First-principles data

Crystal, Symmetry, System, Method, Remark, Result, experiment
InGaAs2, No. 156, -, PBE+D3, -, volume 26.6 Å³/atom, -
(010) TaNbW2Mo2 surface, No. 38, 9.0 Å film, SevenNet-l3i5 (machine-learned potential), -, surface energy 2.42 J/m2, -
AgAl, No. 6, "Si-for-Al substitution (Si_Al) (site 2 of 4), 1 in 16", r2SCAN, -, substitution energy 0.78 eV, -
SnGe4Se2Te3, Cm, -, PET-OMat-S (machine-learned potential), -, lowest optical phonon at the zone centre (negative if imaginary) 39.91 cm⁻¹, -
Cd2SnO4, Pbam, "neutral O interstitial, 28-atom cell, from the pure elements", PBEsol, -, formation energy 1.63 eV, -
(010) InSc2N3 surface, No. 71, 6.8 Å film, PBEsol, -, mean distance to the nearest neighbour 2.219 Å; distance between the film's outermost nuclei 4.569 Å; shortest distance between two atoms 2.177 Å, -
(010) SnSiO4 surface, No. 65, 9.6 Å film, HSE06@PBE, -, ionization energy 8.26 eV, -
(10-10) YAgPb surface, No. 189, 19.6 Å film, PBE, -, mean distance to the nearest neighbour 2.998 Å; distance between the film's outermost nuclei 18.11 Å; shortest distance between two atoms 2.856 Å, -
(001) CrB-type vanadium monoboride surface, -, 7.4 Å film, MACE-MPA-0 (machine-learned potential), -, surface energy 3.89 J/m2, -
rock-salt ZrN, Fm-3m, "(110) surface, 4.9 Å film", PET-OMat-S (machine-learned potential), -, surface energy 2.44 J/m2, -
alpha-cristobalite SiO2, P41212, "(001) surface, 8.9 Å film", HSE06@PBE, -, calculated band gap 5.41 eV, bulk SiO2 (phase not stated): band gap 9.0 eV (300 K)
ZrWN2, P-6m2, "(11-20) surface, 3.6 Å film", BLYP, -, density of states within about 0.2 eV of the Fermi level 0.519 states/eV per atom, -
(100) hafnium silicate surface, No. 113, 4.5 Å film, revTPSS, doubtful: it includes the strain energy of another functional's geometry, surface energy 0.36 J/m2, -
HfMoO5, No. 31, -, PBEsol, doubtful, mean electronic relative permittivity 5.429, -
WMoS2Se2, Cm, "sheet, 2 layers", LDA, -, mean electron effective mass 0.47 m_e, -
AgBiOTe, P4/nmm, "(100) surface, 8.1 Å film", PBEsol, -, mean distance to the nearest neighbour 2.439 Å; distance between the film's outermost nuclei 6.423 Å; shortest distance between two atoms 2.118 Å, -
Ni2Cl3Br, No. 12, "isolated sheet, 2 layers", r2SCAN+rVV10, -, largest spin moment on one atom 1.569 μB, -
(100) KZnBi surface, No. 129, 9.4 Å film, LDA, doubtful: it includes the strain energy of another functional's geometry, surface energy 0.38 J/m2, -
Ga2SeS, -, "As-for-Se substitution (As_Se) in a sheet, 1 in 8", PBE, -, net spin moment of the cell 1 μB; largest spin moment on one atom 0.160 μB, -
aluminum monoselenide, No. 12, "isolated sheet, 1 layer", r2SCAN+D4, -, cleavage energy 0.18 J/m2, -
GeSi5N8, No. 82, "neutral vacant Si site (Va_Si) (site 2 of 2), 28-atom cell", PBEsol, -, calculated widest gap near the Fermi level 2.517 eV; calculated gap between filled and empty levels 0.000 eV, -
(100) LaCu2Si2 surface, No. 139, 8.3 Å film, r2SCAN, -, density of states within about 0.2 eV of the Fermi level 0.446 states/eV per atom, -
SrCuSb, No. 194, "Sn-for-Sb substitution (Sn_Sb), 1 in 8", r2SCAN, doubtful, substitution energy 1.01 eV, -
Na4Mg2Se3S, No. 42, -, MACE-MPA-0 (machine-learned potential), -, bulk modulus 26 GPa, -
TiSiO4, Pmn21, "(100) surface, 7.0 Å film", PBEsol, -, surface energy 1.88 J/m2, -
ScAlO3, R32, "In substituting for Sc, 1 in 8", SevenNet-l3i5 (machine-learned potential), -, substitution energy 4.98 eV, -
Cd4HgS5, R3m, -, Stillinger-Weber (force field), without LO-TO splitting, highest zone-center phonon frequency 380 cm-1, -
NbWS3Se, No. 156, "neutral vacant S site (Va_S) (site 3 of 3), under +2% of biaxial strain in the (0001) plane, 24-atom cell", GFN1-xTB (tight binding), -, density of states within about 0.4 eV of the Fermi level 0.566 states/eV per atom, -
KNaSb2O6, No. 146, -, r2SCAN, -, mean electron effective mass 0.43 m_e, -
cadmium telluride, -, -, PBEsol, -, calculated widest gap near the Fermi level 0.641 eV; calculated gap between filled and empty levels 0.641 eV, band gap 1.44 eV
In2PAs, No. 21, "Si-for-As substitution (Si_As), under +1% of biaxial strain in the (110) plane ({100} on the underlying cubic axes), 1 in 8", PBEsol, doubtful: it includes the strain energy of another functional's geometry, substitution energy 1.46 eV, -
(11-20) Li3ZnSn surface, No. 160, 6.8 Å film, PBE, -, work function 3.86 eV, -